Mo1 Nb2 O8 (P1) | EV93 | harmonic average of the effective mass of holes over crystal directions 2.159 m_0
Ba1 In1 Rh1 Sn1 (R3m) | DFT-PBEsol | lowest ω<sub>opt</sub>(Γ) (< 0 if imaginary) 79.92 1/cm | phonon-limited basal-plane resistivity at 300 K 37.80 micro-ohm cm | phonon resistivity ρ<sub>ph</sub> parallel to c at T = 300 K 92.70 micro-ohm cm | electron-phonon coupling parameter 0.644 | mean free path l<sub>e</sub> of conduction electrons at 300 K 4.224 nm
B1 hafnium(IV) carbide, +1.5% uniaxial strain along [110], other dimensions held | DFT (r2SCAN) (remark: without LO-TO splitting) | ω<sub>max</sub>(Γ) 422 1/cm
Al1 As4 Ga1 Mg1 Sn1 (I-4), at 2 GPa | HISS | calculated minimum direct energy gap 2.174 eV
Cs1 In1 S2 (C2/c) | MACE-MPA-0 (machine-learned potential) | atomic volume 37.6 Å^3/atom
Bi3 Cd3 Ga3 S2 Se1 (Cm) | DFT-PBEsol | atomic volume 28.7 Å^3/atom
Ag1 Cu1 S1 Se3 Sn1 Sr1 (P1) | MACE-MPA-0 (machine-learned potential) (remark: without LO-TO splitting) | ω<sub>max</sub>(Γ) 307 1/cm
Ag1 In1 Pt2 (P4/mmm) | hybrid DFT (HSE06) | lowest ω<sub>opt</sub>(Γ) (< 0 if imaginary) 92.72 1/cm
La1 P1 Pd1 (I4<sub>1</sub>md) | hybrid DFT (HSE06) | lowest ω<sub>opt</sub>(Γ) (< 0 if imaginary) 68.24 1/cm
Cs5 Cu1 Sb2 (R-3m) | DFT-PBEsol (remark: without LO-TO splitting) | ω<sub>max</sub>(Γ) 239 1/cm
quaternary Heusler MnCoNiSn (F-43m), +1% biaxial strain in the (001) plane | AM05 | atomic volume 13.1 Å^3/atom
As2 O1 S2 (P4/nmm) | rVV10 (remark: doubtful: the gap is so narrow that the bands may be inverted) | CBM effective mass 0.26 m_0
Ca3 O4 Zn1 (Cmmm), -0.8% uniaxial strain along [001] | optB88-vdW | atomic volume 12.9 Å^3/atom
In2AlPSb2 (P3m1) | AK13 | CBM effective mass 0.08 m_0
WSe<sub>2</sub> (tungsten(IV) selenide) (P6<sub>3</sub>mc) | PET-OMat-S+D3(BJ) (machine-learned potential) | ΔE relative to 2H 3.17 meV/atom
Co2 Hf1 Si2 (I4/mmm), +1.5% biaxial strain in the (100) plane | DFT (r2SCAN) | intrinsic resistivity at 300 K 12.9 micro-ohm cm
Ag1 Au1 Sc1 (I4mm), +1% uniaxial strain along [110] | hybrid DFT (HSE06) | atomic volume 18.7 Å^3/atom
Sr<sub>3</sub>Al<sub>2</sub>O<sub>6</sub> (tristrontium aluminate) (I4/mmm) | DFT (r2SCAN) | atomic volume 12.9 Å^3/atom
N2 Ti1 W1 (Pmmn) | WC (remark: doubtful: it includes the strain energy of another functional's geometry) | E<sub>form</sub> -1.37 eV per atom
Li2 O4 P1 Tl1 (I-42m) | SevenNet-0 (machine-learned potential) | atomic volume 13.1 Å^3/atom
Al1 In1 Zn1 (P4/nmm) | hybrid DFT (HSE06) | calculated electronic band gap 0.00 eV
TiNb2Mo (F-43m) | DFT-PBEsol | bulk modulus B 185 GPa
As1 Co4 Ge3 La2 (Amm2), on the lattice of La2Co4Sb3As | MACE-MPA-0 (machine-learned potential) (remark: without LO-TO splitting) | ω<sub>max</sub>(Γ) 219 1/cm
Cu<sub>2</sub>GeSe<sub>3</sub> (copper germanium selenide) (Cc) | HISS | calculated minimum direct energy gap 1.131 eV [experiment: band gap = 0.81 eV (300 K, optical absorption edge)]